Calculated properties

We ran DFT (PBE) on Al₂CaGe₂ [P-3m1] (+1.6% [0001] uniaxial strain) and found that its mean atomic volume is 22.2 Å³/atom. Experiment gives unstrained Al2CaGe2 (P-3m1) a volume of 21.68 Å³/atom (293 K, diffraction).
When AlGaInSb₃ [P3m1] is calculated with r2SCAN meta-GGA, the arithmetic mean of the Voigt and Reuss shear moduli is 28.18 GPa, the Young's modulus (Voigt–Reuss–Hill average) is 71.25 GPa, the single-crystal elastic constant C11 is 92.53 GPa, the single-crystal elastic constant C12 is 31.66 GPa and the single-crystal elastic constant C13 is 26.83 GPa.
We ran r2SCAN meta-GGA on Al₂Co [P-3m1] (external pressure of 8 GPa) and found that its net magnetic moment μ is 0.25 μB/atom.
We ran PET-OMAD-S (machine-learned potential) on Sn₂KPCl₆ [P4/mmm] and found that its mean atomic volume is 29.7 Å³/atom.